Calculated properties

We ran r2SCAN on In<sub>5</sub>NAs<sub>4</sub> [R3m, #160] and found that its formation energy is -0.19 eV atom⁻¹.
When simple cubic antimony is calculated with r2SCAN, the volume per atom is 29.6 A^3/atom. Experiment gives it a volume of 31.55 Å³/atom (diffraction).
When the potassium gallium selenide K<sub>3</sub>GaSe<sub>3</sub> [P2<sub>1</sub>/c, #14] (biaxially strained by -4.5% in the (010) plane) is calculated with PBE, the unit cell dimension a is 7.824 Å, the lattice constant b is 14.33 Å, the c lattice constant is 10.08 Å, the density ρ is 3.150 g/cm^3, the average distance from each atom to its closest neighbor is 2.753 Å and the smallest first-neighbour distance of potassium is 3.163 Å.
We ran PBEsol on hafnium titanate (HfTiO<sub>4</sub>) [C2/m, #12] (biaxially strained by +2.4% in the (001) plane) and found that its volume per atom is 12.9 A^3/atom.
When In<sub>2</sub>AlNP<sub>2</sub> [P3m1, #156] is calculated with PBE, the bulk modulus is 78 GPa.
We ran PBEsol+D3(BJ) on the indium gallium arsenide InGaAs<sub>2</sub> [Cm, #8] (ordered, space group Cm, 56% unlike pairs) (remark: doubtful: it includes the strain energy of another functional's geometry) and found that its formation energy is -0.18 eV atom⁻¹.
When SbB<sub>3</sub>P<sub>4</sub> [Amm2, #38] is calculated with LDA, the electronic DOS in a window of about ±0.4 eV centered on the Fermi energy is 0.267 states/eV per atom.
When bilayer iridate Sr<sub>3</sub>Ir<sub>2</sub>O<sub>7</sub> [Ccce, #68] (+2% uniaxial strain parallel to [100]) is calculated with PBE (remark: doubtful), the electronic DOS in a window of about ±0.4 eV centered on the Fermi energy is 0.526 states/eV per atom.
When TiSiC<sub>2</sub> [P6<sub>3</sub>mc, #186] is calculated with SevenNet-0 (machine-learned potential), the volume per atom is 11.6 A^3/atom.
When GeSi3 [P3m1] is calculated with GFN1-xTB (tight binding), the volume per atom is 22.6 A^3/atom.
When ZrHfNbN3 [Imm2] is calculated with PBE, the volume per atom is 11.6 A^3/atom.
We ran PBE on the lead yttrium tantalum sulfide Pb<sub>2</sub>YTaS<sub>6</sub> [C2/m, #12] and found that its electron effective mass m* is 0.46 mₑ.
We ran PBEsol on TaFeSb [F-43m] (on the lattice of VFeSb) and found that its net spin moment is 0.00 μB per atom.
We ran revPBE on the gallium scandium oxide Ga<sub>3</sub>ScO<sub>6</sub> [R32, #155] (remark: doubtful: it includes the strain energy of another functional's geometry) and found that its formation energy is -2.02 eV atom⁻¹.
We ran LDA on Cd2ZnTe3 [Imm2] and found that its bulk modulus is 48 GPa.
When the silver gold iodide Ag<sub>2</sub>AuI<sub>3</sub> [P-3m1, #164] is calculated with PBEsol, the volume per atom is 26.4 A^3/atom.
We ran MACE-MPA-0 (machine-learned potential) on the manganese cobalt indium nitride Mn<sub>3</sub>Co<sub>3</sub>In<sub>2</sub>N<sub>2</sub> [Pmmm, #47] and found that its formation energy is -0.18 eV atom⁻¹.
We ran r2SCAN on RuAg intermetallic [P4/mmm, #123] (remark: doubtful) and found that its volume per atom is 15.7 A^3/atom.
When a two-dimensional crystal of Ga<sub>2</sub>SeS (both in-plane lattice constants changed by -0.5%) is calculated with RPBE, the electron effective mass m* is 0.20 mₑ.
We ran HSEsol on a two-dimensional crystal of BiGe<sub>2</sub>SbS<sub>5</sub> and found that its computed smallest valence-to-conduction band gap at the same k-point is 1.083 eV.
We ran rev-vdW-DF2 on HfSSe [P-3m1, #164] (remark: without LO-TO splitting) and found that its maximum zone-center phonon frequency (no LO-TO splitting) is 314 cm^-1.
We ran PET-OMAD-S (machine-learned potential) on Ag3AsSe3 [R3c] (+0.5% biaxial strain in the (0001) plane) and found that its strain energy per atom is 0.168 meV per atom and its half-trace of the in-plane stress tensor (compression negative) is 0.254 GPa.
We ran MACE-MPA-0+D3(BJ) (machine-learned potential) on the lutetium gallium oxide LuGaO<sub>3</sub> [P3m1, #156] (biaxially strained by -3.6% in the (0001) plane) and found that its strain energy per atom is 35.52 meV per atom and its half-trace of the in-plane stress tensor (compression negative) is -13.74 GPa.
We ran PBE on ε-FeSi [P213] (remark: doubtful: the gap is so narrow that the bands may be crossed or inverted) and found that its computed smallest valence-to-conduction band gap at the same k-point is 0.163 eV. In the lab, it shows a smallest direct gap of 0.07 eV (cubic FeSi (B20), single crystal, 7 K, spectroscopic ellipsometry).